Q: What does GGA-PBE give for PdCo₂Si₆ (P3̄m1)?
A: The cell volume per atom is 13.9 Å³/atom.

Task: estimate the WC result for FeSc₆Sb₂ (P6̄2m).
Answer: cell volume per atom 21.3 Å³/atom
In experiments on it, the volume is 21.81 Å³/atom (diffraction).

Task: estimate the GGA-PBE result for NaLi2CuS2 (P-6m2).
Answer: cell volume per atom 16.0 Å³/atom

Task: estimate the GGA-PBEsol result for Hg2Cd2SeTe3 (Pmmm).
Answer: cell volume per atom 26.1 Å³/atom

Task: estimate the rev-vdW-DF2 result for CdSn3O4 (P4mm).
Answer: cell volume per atom 18.0 Å³/atom

Q: What does GGA-PBE give for Nb₂AsP (Imm2) (uniaxial strain ∥ [100]: +1%)?
A: The cell volume per atom is 16.9 Å³/atom.

Q: What does r2SCAN meta-GGA give for Cu₂BaS₂ (I4/mmm) (uniaxial strain ∥ [100]: +2%)?
A: The cell volume per atom is 19.3 Å³/atom.
In experiments on unstrained Cu2BaS2 (Pnma), the volume is 19.67 Å³/atom (diffraction).

Q: What does GFN1-xTB (tight binding) give for SnSi₇ (P3m1)?
A: The cell volume per atom is 23.0 Å³/atom.